Computed values

Compound  Space group  Case  Method  Computed max. energy gap near EF [eV]  Computed electronic gap between occupied and empty levels [eV]  lab value
zircon-type ZrSiO₄  -  -  DSH  7.829  7.829  band gap 7.1 eV (estimate from synchrotron-excited luminescence spectra)
ordered Cd₀.₈Zn₀.₂Se₀.₂Te₀.₈  Cm  neutral tellurium vacancy defect (VTe) (site 3 of 4), 30 atoms per supercell  M06-2X  3.705  3.705  -